ScTaP₂ in P4/mmm (fixed ScZrP₂ cell) was studied in OFR2, where its density of electronic states g(E) within roughly 0.2 eV on either side of the Fermi level equals 0.552 states/eV per atom and its average band velocity magnitude at EF equals 6.255 10⁵ m/s.
Within HSEsol, Ru3RhCo6 in P3m1 (+4.5% uniaxial strain along [1-100], other dimensions held) is found to have a density of electronic states g(E) within roughly 0.2 eV on either side of the Fermi level of 0.454 states/eV per atom, a spin polarisation of the electronic states near the Fermi level of -12.49 % and a largest on-site spin moment of 2.235 Bohr magnetons.
Within GGA-PBEsol, Y₅NiTe₄ in I4/m is found to have a density of electronic states g(E) within roughly 0.2 eV on either side of the Fermi level of 0.745 states/eV per atom, a G_Hill of 32.71 GPa, a Young's modulus (Voigt–Reuss–Hill average) of 83.68 GPa, an elastic constant C11 of 119.2 GPa, an elastic constant C12 of 41.38 GPa and an elastic constant C13 of 21.98 GPa.
NiPt in Amm2 (+1% uniaxial deformation along [001]) was studied in BLYP, where its density of electronic states g(E) within roughly 0.2 eV on either side of the Fermi level equals 1.661 states/eV per atom, its spin polarisation of the electronic states near the Fermi level equals -72.52 % and its largest on-site spin moment equals 0.813 Bohr magnetons. As measured, unstrained Ni0.5Pt0.5 (alloy, Fm-3m) has an ordered moment of 0.28 μB (for Ni, magnetic diffuse neutron scattering).
W₂NbGe₂ in P4/mbm (fixed Hf₂NbGe₂ cell) was studied in revTPSS, where its density of electronic states g(E) within roughly 0.2 eV on either side of the Fermi level equals 0.870 states/eV per atom.
HgMnH₆ in C2/m was studied in LDA, where its density of electronic states g(E) within roughly 0.2 eV on either side of the Fermi level equals 0.176 states/eV per atom, its spin polarisation of the electronic states near the Fermi level equals -45.02 % and its largest on-site spin moment equals 2.840 Bohr magnetons.
Within OFR2, Zr2CoNi3Ge3 in Amm2 (+2% biaxial strain in the (001) plane) is found to have a density of electronic states g(E) within roughly 0.2 eV on either side of the Fermi level of 0.727 states/eV per atom.
Within HSE, Mn₂InN in P6₃/mmc (remark: not the ground state) is found to have a density of electronic states g(E) within roughly 0.2 eV on either side of the Fermi level of 0.297 states/eV per atom, a spin polarisation of the electronic states near the Fermi level of 34.02 % and a largest on-site spin moment of 3.250 Bohr magnetons.
Within N12, ZrRhAu in I4mm is found to have a density of electronic states g(E) within roughly 0.2 eV on either side of the Fermi level of 0.660 states/eV per atom and an average band velocity magnitude at EF of 2.960 10⁵ m/s.
Within SCAN, WAs2 in C2/m (+2.4% biaxial strain in the (100) plane) is found to have a density of electronic states g(E) within roughly 0.2 eV on either side of the Fermi level of 0.295 states/eV per atom, an elastic strain energy of 17.23 meV atom⁻¹ and an average in-plane stress (tensile positive) of 6.863 GPa.
Within OFR2, Ta₃Ir₂PdGaAlIn in Pm (under uniaxial strain of +1.5% in the [001] direction, other dimensions fixed) is found to have a density of electronic states g(E) within roughly 0.2 eV on either side of the Fermi level of 0.457 states/eV per atom.
Within GGA-PBEsol, Cu₂Au₃Sn in Cmmm is found to have a density of electronic states g(E) within roughly 0.2 eV on either side of the Fermi level of 0.292 states/eV per atom, a G_Hill of 23.20 GPa, a Young's modulus (Voigt–Reuss–Hill average) of 65.96 GPa, an isotropic Poisson ratio (VRH) of 0.422, a longitudinal acoustic velocity (polycrystalline average) of 3.452 km/s and a vt (polycrystal) of 1.270 km/s.